## Cs$_{2}$TeN$_{2}$ (R$\bar{3}$m)
HSE06 results
ΔE$_{f}$: -0.68 eV/atom

## Ba$_{3}$SrO$_{8}$ (Immm)
MACE-MPA-0+D3(BJ) (machine-learned potential) results
ΔE$_{f}$: -2.14 eV/atom

## Zr$_{3}$Bi (P6$_{3}$/mmc)
HSE06 results
ΔE$_{f}$: -0.24 eV/atom

## CdZn$_{3}$SSe$_{3}$ (Cm)
r2SCAN results
ΔE$_{f}$: -0.84 eV/atom

## Al$_{3}$AsSb$_{2}$ (P3m1)
PET-MAD-S 1.6 (machine-learned potential) results
ΔE$_{f}$: -0.34 eV/atom

## ScPt$_{2}$Zn$_{3}$ (P6/mmm)
r2SCAN results
ΔE$_{f}$: -0.73 eV/atom

## CuInSiSe$_{4}$ (I$\bar{4}$)
PBEsol results
ΔE$_{f}$: -0.41 eV/atom

## Hf$_{2}$MoAu (Fm$\bar{3}$m)
r2SCAN-L results
ΔE$_{f}$: -0.25 eV/atom

## Nb2Ta3V (R-3m)
PBEsol results
ΔE$_{f}$: 0.12 eV/atom

## Nb$_{3}$VMo$_{4}$ (P4/mmm)
PET-OMat-S (machine-learned potential) results
ΔE$_{f}$: -0.08 eV/atom

## TiVInC (P6$_{3}$mc)
PBEsol results
ΔE$_{f}$: -0.60 eV/atom

## Ni$_{2}$In$_{3}$ (P$\bar{3}$m1)
HSE06 results
ΔE$_{f}$: -0.26 eV/atom
measured: formation enthalpy = -104 kJ/mol, or -0.215 eV per atom (at 298 K)

## TiGeN$_{2}$O (Cc)
r2SCAN results
ΔE$_{f}$: -1.32 eV/atom

## InAl$_{4}$N$_{5}$ (R3m)
PBEsol results
ΔE$_{f}$: -1.09 eV/atom

## Mg$_{3}$ZnS$_{2}$SeTe (Pm)
PET-OMat-S (machine-learned potential) results
ΔE$_{f}$: -1.10 eV/atom

## Rb$_{2}$SnGeSbBi (Cm)
PET-OMat-S+D3(BJ) (machine-learned potential) results
ΔE$_{f}$: -0.23 eV/atom

## LaAgGaIn (F$\bar{4}$3m)
MACE-MPA-0 (machine-learned potential) results
ΔE$_{f}$: -0.42 eV/atom

## Zr$_{2}$AlIn (I4/mmm)
HSE06 results
ΔE$_{f}$: -0.44 eV/atom

## SrMg$_{2}$F$_{6}$ (P$\bar{3}$1m)
LDA results
ΔE$_{f}$: -3.89 eV/atom

## ZrCuGa$_{2}$ (P4/nmm)
MACE-MPA-0 (machine-learned potential) results
ΔE$_{f}$: -0.39 eV/atom

## RuAsP (Pmn2$_{1}$)
r2SCAN results
ΔE$_{f}$: -0.57 eV/atom

## Be$_{2}$PN$_{3}$ (Cmc2$_{1}$)
LDA results
ΔE$_{f}$: -1.31 eV/atom

## LaY$_{2}$In$_{3}$ (P4/mmm)
r2SCAN results
ΔE$_{f}$: -0.64 eV/atom

## strontium hexafluorozirconate (SrZrF$_{6}$) (Fm$\bar{3}$m)
HSE06 results
ΔE$_{f}$: -4.04 eV/atom

## MgLuNO (Pmma)
r2SCAN results
ΔE$_{f}$: -2.35 eV/atom

## MgYScNi$_{2}$ (I$\bar{4}$m2)
HSE06 results
ΔE$_{f}$: -0.26 eV/atom

## CsIrSe$_{2}$ (P6$_{3}$/mmc)
HSE06 results
ΔE$_{f}$: -0.75 eV/atom

## CaAlSnH (P3m1)
PBEsol+D3(BJ) results
ΔE$_{f}$: -0.44 eV/atom

## FrRbTiCl$_{6}$ (F$\bar{4}$3m)
PET-MAD-S 1.6 (machine-learned potential) results
ΔE$_{f}$: -2.16 eV/atom

## Sr$_{2}$CaIn$_{2}$As$_{4}$ (C2/m)
r2SCAN+D3(BJ) results
ΔE$_{f}$: -1.02 eV/atom

## Ba$_{2}$CdTeO$_{6}$ (R$\bar{3}$)
PBEsol results
ΔE$_{f}$: -2.02 eV/atom

## Mn$_{2}$Mo (I4/mmm)
r2SCAN results
remark: doubtful
ΔE$_{f}$: 0.14 eV/atom